With r²SCAN+rVV10, we obtain for B2 CoAl (+1.5% shear deformation between [001] and [110]) an average DOS within approximately ±0.2 eV of the Fermi level of 0.394 states/eV per atom, a ⟨v_F⟩ of 3.174 10⁵ m/s, an E_strained − E_unstrained of 1.272 meV atom⁻¹ and a shearing stress (τ) of 2.462 GPa. Calculations on CaMgScIn [F4̄3m] with LDA (VWN) yield an average DOS within approximately ±0.2 eV of the Fermi level of 0.694 states/eV per atom and a ⟨v_F⟩ of 2.864 10⁵ m/s. With r²SCAN-L, we obtain for AlLa [Pm3̄m] an average DOS within approximately ±0.2 eV of the Fermi level of 0.327 states/eV per atom and a ⟨v_F⟩ of 4.971 10⁵ m/s. Calculations on In₂B₂NSb₃ [P3m1] with PBEsol yield an average DOS within approximately ±0.2 eV of the Fermi level of 0.197 states/eV per atom. With OFR2, we obtain for CoSn2 [I4/mcm] an average DOS within approximately ±0.2 eV of the Fermi level of 0.491 states/eV per atom. With HSE06, we obtain for Zr2AgGa [P4/mmm] an average DOS within approximately ±0.2 eV of the Fermi level of 0.736 states/eV per atom and a ⟨v_F⟩ of 4.194 10⁵ m/s. Calculations on Zr₅Ta [P6̄2m] with r2SCAN yield an average DOS within approximately ±0.2 eV of the Fermi level of 1.206 states/eV per atom. With PBEsol, we obtain for Zn₄AuCu [P4/mmm] (lattice fixed to that of Pd₄AuCu) an average DOS within approximately ±0.2 eV of the Fermi level of 0.228 states/eV per atom, a free-carrier plasma energy averaged over all directions of 8.630 eV, an unscreened plasma energy in the basal plane of 8.711 eV, a Drude ħω_p (c-axis component) of 8.465 eV, a ⟨ρλ⟩ (orientational average) of 8.951 10⁻¹⁶ Ω m² and an in-plane ρλ product of 8.670 10⁻¹⁶ Ω m². With HSE12s+SOC, we obtain for Pd₃PtIn₄ [Pm] an average DOS within approximately ±0.2 eV of the Fermi level of 0.288 states/eV per atom. Calculations on Ba3SrN4Cl2 [P1] with PBEsol yield an average DOS within approximately ±0.2 eV of the Fermi level of 0.458 states/eV per atom, a Voigt–Reuss–Hill shear modulus of 22.04 GPa, a VRH-averaged elastic modulus E of 56.80 GPa, a Voigt-Reuss-Hill Poisson ratio ν_VRH of 0.289, a longitudinal sound velocity v_l (polycrystalline) of 3.937 km/s and an aggregate shear-wave velocity V_S of 2.145 km/s. With r2SCAN, we obtain for NiCu2Pt [P4/mmm] an average DOS within approximately ±0.2 eV of the Fermi level of 1.070 states/eV per atom, a ⟨v_F⟩ of 3.061 10⁵ m/s, a Voigt–Reuss–Hill shear modulus of 64.41 GPa, a VRH-averaged elastic modulus E of 174.8 GPa, a C11 of 254.3 GPa and a C12 of 183.5 GPa. With r2SCAN, we obtain for NbPt [Amm2] an average DOS within approximately ±0.2 eV of the Fermi level of 0.860 states/eV per atom. With revTPSS, we obtain for TaW₂VP₄ [C2] an average DOS within approximately ±0.2 eV of the Fermi level of 0.470 states/eV per atom. Calculations on PbZn₃S₂Te₂ [R3m] with vdW-DF-cx yield an average DOS within approximately ±0.2 eV of the Fermi level of 0.213 states/eV per atom. With LDA, we obtain for Zr₂VC₃ [I4/mmm] (lattice fixed to that of Zr₂TiC₃) an average DOS within approximately ±0.2 eV of the Fermi level of 0.404 states/eV per atom. Calculations on Nb₂Al [I4/mmm] with OFR2 yield an average DOS within approximately ±0.2 eV of the Fermi level of 1.047 states/eV per atom and a ⟨v_F⟩ of 2.757 10⁵ m/s. Calculations on Heusler MnCo₂Ge (under 10 GPa) with HSE06 yield an average DOS within approximately ±0.2 eV of the Fermi level of 0.286 states/eV per atom, a spin polarization ratio near the Fermi energy of 16.71 % and a largest on-site spin moment of 3.536 μB. Experiment gives MnCo2Ge (Fm-3m) at ambient pressure an ordered moment of 3.61 μB (for Mn, spin moment, neutron scattering). With SCAN, we obtain for ordered RuGa₀.₅Al₀.₅ [Fm3̄m] an average DOS within approximately ±0.2 eV of the Fermi level of 0.771 states/eV per atom and a ⟨v_F⟩ of 5.402 10⁵ m/s. Calculations on MnIr₂ [Cmmm] with BEEF-vdW yield an average DOS within approximately ±0.2 eV of the Fermi level of 1.007 states/eV per atom, a spin polarization ratio near the Fermi energy of 51.01 % and a largest on-site spin moment of 2.873 μB. Calculations on Ti₂MoRu [Fm3̄m] with LDA yield an average DOS within approximately ±0.2 eV of the Fermi level of 0.927 states/eV per atom and a ⟨v_F⟩ of 4.936 10⁵ m/s. With SOGGA11, we obtain for ScHfIr2 [Fm-3m] an average DOS within approximately ±0.2 eV of the Fermi level of 0.754 states/eV per atom, a ⟨v_F⟩ of 5.097 10⁵ m/s, a free-carrier plasma energy averaged over all directions of 6.260 eV and a ⟨ρλ⟩ (orientational average) of 7.884 10⁻¹⁶ Ω m². With OFR2, we obtain for TaSi [Pnma] (uniaxially strained by -0.5% along [001]) an average DOS within approximately ±0.2 eV of the Fermi level of 0.507 states/eV per atom, an E_strained − E_unstrained of 0.447 meV atom⁻¹ and a σ_uniaxial (tensile > 0) of -1.782 GPa. With PBEsol, we obtain for EuRhSi [P4/nmm] an average DOS within approximately ±0.2 eV of the Fermi level of 1.199 states/eV per atom, a spin polarization ratio near the Fermi energy of 54.92 %, a Voigt–Reuss–Hill shear modulus of 49.12 GPa, a VRH-averaged elastic modulus E of 121.0 GPa, a C11 of 169.9 GPa and a C12 of 68.37 GPa. Calculations on Ta [Im3̄m] ((111)-plane biaxial strain: -1.5%) with r2SCAN yield an average DOS within approximately ±0.2 eV of the Fermi level of 1.284 states/eV per atom, a ⟨v_F⟩ of 6.115 10⁵ m/s, a free-carrier plasma energy averaged over all directions of 8.969 eV, an unscreened plasma energy in the basal plane of 8.966 eV, a Drude ħω_p (c-axis component) of 8.974 eV and a ⟨ρλ⟩ (orientational average) of 4.269 10⁻¹⁶ Ω m². Measurements on unstrained Ta (Im-3m) find a plasma energy of 7.2 eV (295 K, Drude fit).